Simulation summary

Crystal  Symmetry  Case  measured  Functional  Remark  Result
HfSSe  P63mc  -  -  DFT-LDA  -  N(E) within ~0.2 eV of EF 0.139 states/eV per atom
Pd12AuPb3  P4/mmm  -  -  PET-OMat-S (machine-learned potential)  -  frequency of the lowest Γ-point optical mode (negative values denote imaginary frequencies) 38.36 cm-1
C₁₈H₈B₂N₄O₄  No. 2  -  -  rVV10  without LO-TO splitting  maximum zone-center phonon frequency (no LO-TO splitting) 3157 cm-1
Ti6CoPt  I4/mmm  +2% biaxial strain in the (001) plane, other dimensions held  -  DFT (PBEsol)  doubtful: the average over energy may be far from the value at the Fermi level itself, and can even change the other way  N(E) within ~0.2 eV of EF 1.277 states/eV per atom
MoRh6Ga  P4/mmm  -  -  DFT-LDA  -  N(E) within ~0.2 eV of EF 0.700 states/eV per atom
FeSi-type RuSi  P213  +0.75% biaxial strain in the (111) plane  unstrained RuSi (P213): band gap 0.31 eV (activated resistivity)  WC  -  calculated energy band gap 0.20 eV
anti-ThCr2Si2-type Gd₂BiO₂  -  +4.5% shear strain between [001] and [100]  -  HSE06 hybrid DFT  -  net magnetic moment μ 2.80 Bohr magnetons per atom
Co12PdRu3  P-6m2  -  -  DFT (PBEsol)  -  net magnetic moment μ 1.09 Bohr magnetons per atom
Hf₄VSSe₉  No. 156  on the lattice of Hf4ZrSSe9  -  r²SCAN+D3(BJ)-ATM  -  calculated energy band gap 0.00 eV
KPbTa₂O₆  No. 225  -  -  WC  -  N(E) within ~0.2 eV of EF 0.245 states/eV per atom
Nb₂CrAg  No. 123  -  -  DFT (PBEsol)  -  frequency of the lowest Γ-point optical mode (negative values denote imaginary frequencies) 77.19 cm-1
Mn₃CoNi₄  No. 139  -  -  SevenNet-0 (machine-learned potential)  doubtful: it relaxed to a cell whose proportions differ from the given one's by over 8%; without LO-TO splitting  maximum zone-center phonon frequency (no LO-TO splitting) 246 cm-1